Formula & Symmetry & Case & measured & Theory & Remark & Calculated electronic band gap [eV] \\
\hline
CaInCl$_{3}$ & Cmcm, No. 63 & - & - & GW (G0W0 from HSE06) & - & 5.50 \\
FeIr2Rh & I-4m2 & at 6 GPa & - & LAK & - & 0.00 \\
SrRhF6 & R-3 & on the lattice of CaRhF6 & - & HSE06 & doubtful: it relaxed to a cell whose proportions differ from the given one's by over 8% & 2.27 \\
Kr & Pm$\bar{3}$n, No. 223 & at p = 1.5 GPa & Kr (solid, Fm-3m) at ambient pressure: band gap = 11.7 eV (20 K, optical absorption) & HSE06+D3 & - & 8.43 \\
HgGaAsTe & Cm, No. 8 & - & - & HSE06 & - & 0.00 \\
Mg2C3 & C2/m & +2.4% uniaxial strain along [001] & - & HSE06 & - & 2.05 \\
WSi3O8 & Immm & - & - & HSE06 & - & 1.36 \\
Rb$_{2}$ZnSnTe$_{4}$ & I$\bar{4}$2m, No. 121 & - & - & LDA (VWN) & - & 0.73 \\
GaAl$_{2}$N$_{3}$ & P4/nmm, No. 129 & at p = 20 GPa & GaAl2N3 (alloy, P63mc): band gap = 4.87 eV (film, optical transmittance and reflectance) & PBEsol & - & 2.84 \\
KHBr$_{2}$ & R$\bar{3}$m, No. 166 & [1$\bar{1}$00] axis strained uniaxially by -3.6% & - & HSE06 & - & 5.60 \\
MgCdGe2As4 & I-4 & +2% uniaxial strain along [100], other dimensions held & - & HSE06 & - & 0.88 \\
Zr$_{4}$ZnInN$_{2}$ & P$\bar{6}$m2, No. 187 & - & - & r²SCAN+rVV10+SOC & - & 0.00 \\
KAlO$_{3}$ & P4mm, No. 99 & - & - & HSE06 & - & 0.00 \\
ordered Mg$_{0.75}$Hg$_{0.25}$S & P$\bar{4}$3m, No. 215 & at p = 1 GPa & - & HSE06 & - & 3.05 \\
HfZrNbN$_{3}$ & P6$_{3}$mc, No. 186 & - & - & HISS & - & 0.00 \\
WReS$_{3}$Te & P3m1, No. 156 & applied [0001]–[1$\bar{1}$00] shear of +1.12% & - & rVV10 & - & 0.00 \\